compound & symmetry & case & method & remark & result & experiment \\
\hline
AgCoRhF6 & P42nm & - & PBE+U & - & largest spin moment on one atom 2.790 μB & - \\
rhombohedral MnBi$_2$Se$_4$ & - & - & vdW-DF2 & - & largest spin moment on one atom 4.603 μB & MnBi2Se4 (C2/m): ordered moment 3.45 μB (single crystal, for Mn, 4.2 K, single-crystal neutron diffraction) \\
MnZnTi2O6 & R3 & +1.5% shear strain between [1-100] and [11-20] & GGA-PBE & - & largest spin moment on one atom 4.230 μB; energy relative to the unstrained cell 0.551 meV/atom; shear stress 1.109 GPa & - \\
Al1 Co4 Fe2 In1 & R$\bar{3}$m & +3.6% (0001) biaxial strain, out-of-plane dimension fixed & DFT-LDA & - & largest spin moment on one atom 2.921 μB & - \\
Zn4InCrO7 & P63/mmc & - & PBE+U & - & largest spin moment on one atom 3.020 μB & - \\
Hf1 O8 Ti2 V1 & Cm & ε$_{biax}$ = -3% in the (001) plane & GGA-PBE & - & largest spin moment on one atom 0.908 μB; mean in-plane stress, positive in tension -9.156 GPa & - \\
EuZnSiSe4 & Ama2 & +1% biaxial strain in the (010) plane & DFT-LDA & - & largest spin moment on one atom 6.634 μB; energy relative to the unstrained cell 0.964 meV/atom; mean in-plane stress, positive in tension 0.708 GPa & - \\
NiAlF5 & Immm & - & GGA-PBEsol & - & largest spin moment on one atom 1.651 μB & - \\
Sr2ScNiO5 & Ima2 & - & r²SCAN & - & largest spin moment on one atom 1.820 μB & - \\
Ba4 Co1 Nb1 O8 & Cmmm & - & r²SCAN & - & largest spin moment on one atom 3.020 μB & - \\
Co2 Cu3 Ni3 & P4mm & ε$_{biax}$ = +2% in the (110) plane & GGA-PBEsol & doubtful & largest spin moment on one atom 1.608 μB; energy relative to the unstrained cell 4.438 meV/atom & - \\
Hf2 Mo1 O8 Zr1 & Amm2 & - & GGA-PBE & doubtful: differences from other cells or methods may come from unequal k-meshes, smearings or other settings & largest spin moment on one atom 1.140 μB & - \\
K3Mn2F7 & I4/mmm & - & PBE+U & - & largest spin moment on one atom 4.650 μB & - \\
Ni1 O3 Zr1 & R$\bar{3}$ & - & PBE+U & - & largest spin moment on one atom 1.790 μB & - \\
Li2 Na4 O5 V1 & Cmcm & - & r²SCAN & - & largest spin moment on one atom 0.980 μB & - \\
Ag1 Fe3 O12 V4 & R$\bar{3}$ & - & r²SCAN & - & largest spin moment on one atom 3.580 μB & - \\